DFT results

Calculations on RbLiSnCl6 (P312, #149) with PET-OMat-S+D3(BJ) (machine-learned potential) (remark: without LO-TO splitting) yield a highest-frequency Γ mode without LO–TO splitting of 313 cm-1.

With r²SCAN, we obtain for AlBiO3 (C2/m, #12) an average nearest-neighbor distance around Al (CN = 6) of 1.935 angstrom.

With r2SCAN+D4, we obtain for Ca2CdTe3 (P-3m1, #164) a lowest zone-center optical phonon frequency (negative if imaginary) of 56.21 cm-1, a mean high-frequency relative permittivity of 7.309, a static refractive index n(0) averaged over directions of 2.704 and a birefringence Δn (ne − no) of -0.045.

With r²SCAN, we obtain for Sc3Ni6ZnIn2 (Immm, #71) an E_f of -0.44 eV per atom.

With r²SCAN, we obtain for InN (F-43m) (+2% uniaxial strain along [110], other dimensions held) an energy relative to the unstrained structure of 4.144 meV per atom and a longitudinal stress in uniaxial tension (+) or compression (−) of 4.496 GPa.

With HISS, we obtain for In7PAs6 (R3m, #160) a calculated Eg of 0.92 eV.

With r2SCAN+SOC, we obtain for WAlO4 (Cmmm, #65) (uniaxially strained by -3% along [001]) a density of electronic states g(E) within roughly 0.2 eV on either side of the Fermi level of 0.165 states/eV per atom.

With PBEsol, we obtain for SnSSe (I212121, #24) (at the lattice parameters of GeSSe) a calculated Eg of 1.12 eV. In the lab, SnSSe (alloy, P-3m1) shows a band gap of 1.59 eV (nanostructure, diffuse reflectance).